DFT results

compound; space group; case; functional; remark; result; experiment
ScPb₂NbO₆; Pmm2, orthorhombic; shear strain of +4.5% between the [010] and [001] directions; WC; doubtful: the cells may differ in a second way, such as a distortion that only some of them made, so their differences needn't come from the stated change; calculated Eg (direct) 2.360 eV; unstrained ScPb2NbO6 (alloy, Pm-3m): band gap = 3.2 eV (optical absorption edge)
RbFeTe2; C2/c; +1.5% biaxial strain in the (100) plane; DFT-HSE06; -; "calculated Eg (direct) 1.522 eV; maximum local spin moment 3.574 μB"; -
HfSiO4; F-43m; -; HSE06+D3(BJ); -; calculated Eg (direct) 6.322 eV; -
β-Li3PO4; Pmn21; -; DFT-PBE; -; calculated Eg (direct) 6.020 eV; Li3PO4 (γ, Pnma): band gap = 8.0 eV (single crystal)
HfZrSiO₆; P3m1, trigonal; -; DFT-r2SCAN; -; calculated Eg (direct) 2.887 eV; -
WMoTe4; -; sheet; HSE06@PBE; -; calculated Eg (direct) 1.554 eV; -
Li₆ZnO₄; P4₂/nmc, tetragonal; (001)-plane biaxial strain: +1%; DFT-PBE; -; calculated Eg (direct) 3.508 eV; -
gallium(II) sulfide; R3m, rhombohedral; in the unit cell of GaSe; HSE06@PBE; -; calculated Eg (direct) 1.523 eV; unstrained GaS (P63/mmc): smallest direct gap = 2.83 eV (single crystal, 298 K, E0 reflection peak at zone centre, possibly excitonic, same for both polarizations)
stishovite (silica); P4₂/mnm, tetragonal; pressure: 6 GPa; vdW-DF-cx; -; calculated Eg (direct) 5.614 eV; SiO2 (P42/mnm) at ambient pressure: optical gap = 8.75 eV (single crystal, 290 K, optical absorption threshold)
CdZnSn₂O₆; R3, rhombohedral; (0001)-plane biaxial strain: +1%; PBE0@PBE; -; calculated Eg (direct) 3.358 eV; -
TiSi₂O₆; C222, orthorhombic; (001)-plane biaxial strain: -3%; DFT-r2SCAN; -; calculated Eg (direct) 4.619 eV; -
titanium disulfide; -; nanosheet; DFT-HSE06; -; calculated Eg (direct) 1.045 eV; -
SnGeO4; I41/a; -; HSE06@PBE; -; calculated Eg (direct) 2.584 eV; -
HfZrS₄; R3̄m, rhombohedral; -; DFT-r2SCAN; -; calculated Eg (direct) 0.316 eV; -
HfTiO4; P21/m; -; DFT (LDA); -; calculated Eg (direct) 3.391 eV; -
Li3PTe4; I-42m; -; DFT-PBE; -; calculated Eg (direct) 1.029 eV; -